Task: estimate the DFT-PBEsol result for ordered Ge$_{0.5}$Si$_{2.5}$N$_{4}$ in Pm (+1.2% uniaxial strain along [001]).
Answer: lattice constant a 7.670 Å, lattice constant b 2.934 Å, lattice constant c 7.795 Å, density 3.561 g/cm³, mean distance to the nearest neighbour 1.745 Å and shortest distance from N to its first shell of neighbours 1.726 Å

Task: estimate the DFT-PBE result for WTiO4 in I-4m2.
Answer: lattice constant a 3.936 Å, lattice constant c 8.717 Å, density 7.272 g/cm³, mean distance to the nearest neighbour 1.970 Å, shortest distance from W to its first shell of neighbours 1.969 Å and longest distance from W to its first shell of neighbours 2.061 Å

Task: estimate the rev-vdW-DF2 result for CdGeSb2Te5 in P3m1 (-2% biaxial strain in the (0001) plane).
Answer: lattice constant a 4.234 Å, lattice constant c 17.26 Å, density 6.610 g/cm³, mean distance to the nearest neighbour 2.996 Å, shortest distance from Cd to its first shell of neighbours 3.004 Å and longest distance from Cd to its first shell of neighbours 3.020 Å

Q: What does DFT-r2SCAN give for Ba2ZrTiO6 in Fm-3m (at 5 GPa)?
A: The lattice constant a is 8.121 Å, the density is 6.321 g/cm³ and the mean distance to the nearest neighbour is 2.163 Å.

Task: estimate the PBE+D3(BJ) result for In$_{2}$SSe$_{2}$ in P3m1 (at 3 GPa).
Answer: lattice constant a 3.863 Å, lattice constant c 8.876 Å, density 6.073 g/cm³ and mean distance to the nearest neighbour 2.639 Å

Q: What does DFT-PBEsol give for Hf$_{2}$CuAl$_{3}$ in Cm?
A: The lattice constant a is 9.706 Å, the lattice constant b is 4.290 Å, the lattice constant c is 6.215 Å, the density is 8.345 g/cm³, the mean distance to the nearest neighbour is 2.592 Å and the β of the conventional cell is 129.5 °.

Q: What does PBE+U give for Ca$_{4}$VNbO$_{8}$ in Cmmm?
A: The lattice constant a is 5.610 Å, the lattice constant b is 11.98 Å and the lattice constant c is 5.563 Å.

Q: What does DFT-PBEsol give for Sn2GeSeTe2 in P3m1 (+1% biaxial strain in the (0001) plane)?
A: The lattice constant a is 4.305 Å, the lattice constant c is 10.52 Å, the density is 6.335 g/cm³, the mean distance to the nearest neighbour is 2.943 Å, the shortest distance from Te to its first shell of neighbours is 2.899 Å and the longest distance from Te to its first shell of neighbours is 3.234 Å.

Q: What does DFT-PBE give for HgZn2Sn3P6 in P-4m2 (+3% biaxial strain in the (001) plane)?
A: The lattice constant a is 4.208 Å, the lattice constant c is 16.87 Å, the density is 4.853 g/cm³, the mean distance to the nearest neighbour is 2.506 Å, the shortest distance from Sn to its first shell of neighbours is 2.583 Å and the longest distance from Sn to its first shell of neighbours is 2.588 Å.

Task: estimate the DFT-PBEsol result for NiH in Fm-3m.
Answer: lattice constant a 3.670 Å, density 8.021 g/cm³ and mean distance to the nearest neighbour 1.835 Å
In the lab, it shows a = 3.74 Å (powder, 120 K, neutron diffraction).

Q: What does PBE+U give for La$_{5}$MnOs$_{3}$O$_{16}$ in P$\bar{1}$?
A: The lattice constant a is 5.703 Å, the lattice constant b is 5.711 Å and the lattice constant c is 10.24 Å.

Q: What does rev-vdW-DF2 give for MoO$_{3}$ in Cmcm (+1% biaxial strain in the (010) plane)?
A: The lattice constant a is 3.805 Å, the lattice constant b is 14.23 Å, the lattice constant c is 3.785 Å, the density is 4.666 g/cm³, the mean distance to the nearest neighbour is 1.809 Å and the shortest distance from Mo to its first shell of neighbours is 1.679 Å.
Experimentally, unstrained MoO3 (rhombic, Pnma) has a density of 4.7 g/cm³.

Task: estimate the DFT-PBE result for DyCoGa in Pnma.
Answer: lattice constant a 7.049 Å, lattice constant b 4.416 Å and lattice constant c 6.843 Å

Q: What does DFT-PBEsol give for beta-NaS in P6$_{3}$/mmc?
A: The lattice constant a is 4.456 Å, the lattice constant c is 10.04 Å, the density is 2.118 g/cm³, the mean distance to the nearest neighbour is 2.513 Å, the shortest distance from S to its first shell of neighbours is 2.158 Å and the longest distance from S to its first shell of neighbours is 2.158 Å.
When it is measured, a = 4.494, c = 10.228 Å (X-ray rotation and powder photographs) and the density is 2.05 g/cm³ (β, Li2O2 type).

Task: estimate the PBE+D3(BJ) result for HfTiS4 in P2/m (at 2 GPa).
Answer: lattice constant a 5.477 Å, lattice constant b 3.461 Å, lattice constant c 5.986 Å, density 5.189 g/cm³, mean distance to the nearest neighbour 2.437 Å and shortest distance from Ti to its first shell of neighbours 2.422 Å

Q: What does DFT-r2SCAN give for TiTa$_{2}$W$_{3}$ in P2/m (-1.2% biaxial strain in the (100) plane)?
A: The lattice constant a is 2.830 Å, the lattice constant b is 4.465 Å, the lattice constant c is 7.801 Å, the density is 16.20 g/cm³, the mean distance to the nearest neighbour is 2.732 Å and the shortest distance from W to its first shell of neighbours is 2.709 Å.

Task: estimate the DFT-PBEsol result for PtAgCuAl in Pmmm (-1% biaxial strain in the (001) plane).
Answer: lattice constant a 3.542 Å, lattice constant b 3.832 Å, lattice constant c 4.138 Å, density 11.63 g/cm³, mean distance to the nearest neighbour 2.609 Å and shortest distance from Ag to its first shell of neighbours 2.609 Å

Task: estimate the rev-vdW-DF2 result for PbSi$_{4}$CGe$_{4}$ in R3m.
Answer: lattice constant a 3.567 Å, lattice constant c 56.86 Å, density 4.947 g/cm³ and mean distance to the nearest neighbour 2.308 Å

Task: estimate the DFT-PBEsol result for ordered LiTa$_{0.5}$Nb$_{0.5}$O$_{3}$ in P4/m.
Answer: lattice constant a 5.365 Å, lattice constant c 3.914 Å, density 5.656 g/cm³, mean distance to the nearest neighbour 2.047 Å, shortest distance from Nb to its first shell of neighbours 1.957 Å and longest distance from Nb to its first shell of neighbours 1.975 Å

Task: estimate the DFT-PBE result for Ca2FeSbO6 in P21/m (remark: not the ground state).
Answer: lattice constant a 5.507 Å, lattice constant b 7.769 Å, lattice constant c 5.666 Å, density 4.847 g/cm³, mean distance to the nearest neighbour 2.071 Å and β of the conventional cell 90.37 °

Task: estimate the DFT-PBEsol result for Au$_{2}$Ag$_{3}$In$_{5}$Sn$_{2}$ in Cm.
Answer: lattice constant a 10.28 Å, lattice constant b 4.533 Å, lattice constant c 11.77 Å, density 9.751 g/cm³, mean distance to the nearest neighbour 2.869 Å and β of the conventional cell 108.2 °

Q: What does DFT-PBEsol give for ordered InP$_{0.5}$As$_{0.5}$ in P$\bar{4}$m2?
A: The lattice constant a is 4.223 Å, the lattice constant c is 5.969 Å, the density is 5.233 g/cm³, the mean distance to the nearest neighbour is 2.572 Å, the shortest distance from P to its first shell of neighbours is 2.558 Å and the longest distance from P to its first shell of neighbours is 2.558 Å.

Task: estimate the DFT-r2SCAN result for CuPt-ordered GaAlAs2 in R3m (at 1.5 GPa).
Answer: lattice constant a 3.986 Å, lattice constant c 19.52 Å, density 4.573 g/cm³, mean distance to the nearest neighbour 2.440 Å, shortest distance from Ga to its first shell of neighbours 2.442 Å and longest distance from Ga to its first shell of neighbours 2.443 Å

Q: What does DFT-PBEsol give for ordered W$_{0.5}$Mo$_{0.5}$O$_{3}$ in Pmm2?
A: The lattice constant a is 3.770 Å, the lattice constant b is 7.498 Å, the lattice constant c is 3.945 Å, the density is 5.597 g/cm³, the mean distance to the nearest neighbour is 1.820 Å and the shortest distance from W to its first shell of neighbours is 1.771 Å.

Q: What does DFT-PBEsol give for sinoite (Si$_{2}$N$_{2}$O)?
A: The lattice constant a is 8.921 Å, the lattice constant b is 5.518 Å, the lattice constant c is 4.865 Å, the density is 2.779 g/cm³, the mean distance to the nearest neighbour is 1.669 Å and the shortest distance from Si to its first shell of neighbours is 1.631 Å.
Experimentally, it has a = 8.871, b = 5.491, c = 4.85 Å (diffraction, on the paper's own axes) and a density of 2.81 g/cm³ (orthorhombic, theoretical (full) density).

Task: estimate the DFT-PBE result for ordered Ni$_{2}$In$_{1.5}$Al$_{1.5}$ in P2/m (+1.2% uniaxial strain along [100]).
Answer: lattice constant a 5.234 Å, lattice constant b 4.188 Å, lattice constant c 7.368 Å, density 6.788 g/cm³, mean distance to the nearest neighbour 2.484 Å and shortest distance from Ni to its first shell of neighbours 2.406 Å

Task: estimate the DFT-r2SCAN result for CsRbSiBrI$_{5}$ in Imm2 (+2.4% biaxial strain in the (001) plane).
Answer: lattice constant a 8.263 Å, lattice constant b 8.315 Å, lattice constant c 10.98 Å, density 4.230 g/cm³, mean distance to the nearest neighbour 2.924 Å and shortest distance from Rb to its first shell of neighbours 4.010 Å

Q: What does DFT-PBEsol give for Li3Ag2F5 in Immm?
A: The lattice constant a is 2.873 Å, the lattice constant b is 4.398 Å, the lattice constant c is 16.56 Å, the density is 5.263 g/cm³, the mean distance to the nearest neighbour is 2.042 Å and the shortest distance from Ag to its first shell of neighbours is 2.307 Å.

Q: What does DFT-PBEsol give for Pb2GeSe3 in P-3m1 (P-3m1 order with 33% unlike pairs)?
A: The lattice constant a is 4.172 Å, the lattice constant c is 10.34 Å, the density is 7.711 g/cm³ and the mean distance to the nearest neighbour is 2.929 Å.

Q: What does DFT-PBEsol give for ordered AgTa$_{0.5}$Nb$_{0.5}$O$_{3}$ in R3 (+3.6% biaxial strain in the (0001) plane)?
A: The lattice constant a is 5.672 Å, the lattice constant c is 13.31 Å, the density is 7.866 g/cm³, the mean distance to the nearest neighbour is 2.043 Å, the shortest distance from Ag to its first shell of neighbours is 2.493 Å and the longest distance from Ag to its first shell of neighbours is 2.502 Å.

Task: estimate the DFT-PBEsol result for β-NiS (+1% biaxial strain in the (0001) plane).
Answer: lattice constant a 9.508 Å, lattice constant c 3.070 Å, density 5.644 g/cm³, mean distance to the nearest neighbour 2.234 Å, shortest distance from Ni to its first shell of neighbours 2.234 Å and longest distance from Ni to its first shell of neighbours 2.509 Å
In experiments on unstrained NiS (millerite, R3m), a = 9.619, c = 3.15 Å. In experiments on unstrained NiS (rhombohedral, R3m), the density is 5.5 g/cm³.

Task: estimate the DFT-PBEsol result for PtCoNi6 in R-3m.
Answer: lattice constant a 3.981 Å, lattice constant c 19.52 Å, density 11.27 g/cm³ and mean distance to the nearest neighbour 2.375 Å